Calculated properties

According to HSE06+D3, a sheet of SiSbTe3 (space group R-3) (1 layer) has an ionization potential (IP) of 5.27 eV.

At the PBEsol level, a (001) surface slab of TaNb11 (around 15 angstroms thick, outermost niobium swapped out for titanium) shows a WF of 3.39 eV.

At the r²SCAN level, a neutral V_Co center in CaCoMnGe2 (space group I-4m2) (25-atom supercell, elemental reference states) (remark: doubtful: the run may have ended in a false, metastable or unconverged electronic or spin state) shows a defect formation enthalpy ΔHf of 0.61 eV.

According to r2SCAN+SOC, the (11-20) surface of RuRh2Pd (space group R-3m) (5.4 Å film) has a WF of 4.73 eV.

According to rSCAN, a neutral Hf_i center in Hf4BC3 (space group Pm-3m) (32-atom supercell, elemental reference states) (remark: doubtful: it includes the strain energy of another functional's geometry) has a defect formation enthalpy ΔHf of 8.05 eV.

According to PBEsol+DMFT, the Ni3Sb(111) surface (space group Pm-3m) (8.5 Å slab) has a largest local d moment surviving at long times in the paramagnet of 0.161 μB, a largest instantaneous d-electron local moment of 0.998 μB and a mass enhancement m*/m of 1.628.

At the HSE12s level, the (010) surface of Sc5Se4S (space group Immm) (10.7 Å film) shows a density of states within about 0.2 eV of the Fermi energy of 0.560 states/eV per atom.

At the PBEsol level, Mg3La3Cu3As5P (space group P31m) shows an E_f of -0.85 eV/atom.

According to r2SCAN+D3(BJ), Pd4AgSn (space group C2/m) has a density of states within about 0.2 eV of the Fermi energy of 0.370 states/eV per atom.

At the PBEsol level, the FeCo5Ni2(100) surface (space group I4/mmm) (8.7 Å slab) shows a WF of 4.79 eV.

At the r2SCAN+D3(BJ) level, a neutral S vacancy (next to 1 Ta and 2 Zr) in TaZrS4 (space group P2/m) (24-atom cell) shows an average displacement of first-nearest-neighbor atoms away from the defect site of 0.330 Å and a largest displacement magnitude among host-lattice atoms of 0.449 Å.

According to r²SCAN, Hf2PSe2 (space group R-3m) has a density of states within about 0.4 eV of the Fermi energy of 0.278 states/eV per atom.

At the optB88-vdW level, the In5P3As2(100) surface (space group C2) (14.1 Å slab) (remark: doubtful: it includes the strain energy of another functional's geometry) shows a surface energy σ of 0.84 J/m².

At the PBEsol level, B2 TiCo (space group Pm-3m) shows a magnetization M of 0.35 μB per atom.

At the HSE06 level, a neutral V_S center in NiCr2S4 (space group Fd-3m) (supercell size: 28 atoms) (remark: doubtful) shows a net spin magnetisation per cell of 18 μB and a largest on-site spin moment of 3.096 μB.

According to PBEsol, substitutional vanadium on the Cu site in infinite-layer CaCuO2 (site fraction 1/8) has a density of states within about 0.4 eV of the Fermi energy of 0.222 states/eV per atom, a spin polarization around the Fermi energy of -2.43 %, a net spin magnetisation per cell of 0.532 μB and a largest on-site spin moment of 0.194 μB.

According to WC, the (100) surface of CdSnO3 (space group Pnma) (11.2 Å film) has a calculated min. direct gap of 0.920 eV. Measurements on bulk CdSnO3 (Pnma) find a band gap of 3.0 eV (powder).

According to MACE-MPA-0 (machine-learned potential), Hf3O (space group R-3c) has an E_f of -1.44 eV/atom.

At the HSE06 level, the CoPd3Ni4(100) surface (space group I4/mmm) (3.7 Å slab) (remark: doubtful: the cells may be in different spin or electronic states, so their differences needn't come from the stated change) shows a magnetization M of 0.84 μB per atom.

At the PBEsol level, the (110) surface of InAlAsSb (space group Pmn21) (15.0 Å film) shows a surface energy σ of 0.50 J/m².

At the vdW-DF2 level, the (010) surface of KGeF2Cl (space group P21/m) (11.7 Å film) shows an ionization potential (IP) of 6.58 eV.

According to HSE06+D3(BJ), a 2D sheet of HfTaTi2Se8 (space group Cm) (2 ML) has a WF of 5.10 eV.

According to r²SCAN, the Ti6CuTe2(10-10) surface (space group P-62m) (12.2 Å slab) has a ⟨dNN⟩ of 2.631 Å, a slab thickness d between the centres of the outermost atoms of 10.52 Å and a separation of the closest pair of atoms of 2.437 Å.

According to MACE-MPA-0 (machine-learned potential), a Na_Ca center in perovskite CaSnO3 (site fraction 1/8) has a substitutional energy of 3.82 eV.